Calculated properties

[TPSS] AgW in Cmmm (remark: doubtful: it relaxed to a cell whose proportions differ from the given one's by over 8%): atomic volume = 16.3 A^3/atom
[PET-MAD-S 1.6 (machine-learned potential)] NbTaTi2Si8 in Cm, -0.5% [001] uniaxial strain: atomic volume = 14.3 A^3/atom
[DFT-LDA] VIn2CS in P-6m2 (remark: doubtful): atomic volume = 18.0 A^3/atom
[DFT (PBE)] AgLu in Pm-3m: atomic volume = 22.6 A^3/atom
[DFT-LDA] alpha-nickel(II) sulfide in P6_3/mmc, -0.75% [1-100] uniaxial strain: atomic volume = 12.5 A^3/atom [expt.: unstrained NiS (P63/mmc): volume 13.60 Å³/atom (diffraction)]
[DFT (PBE)] MgGeN2 (magnesium germanium nitride) in P2_1/c: atomic volume = 13.0 A^3/atom
[r2SCAN+rVV10] NaCl-type yttrium monoselenide, under biaxial strain of -1% in the (001) plane: atomic volume = 23.3 A^3/atom [expt.: unstrained YSe (Fm-3m): volume 23.76 Å³/atom (diffraction)]
[DFT (PBE)] PbAu2PSb in Amm2: atomic volume = 26.6 A^3/atom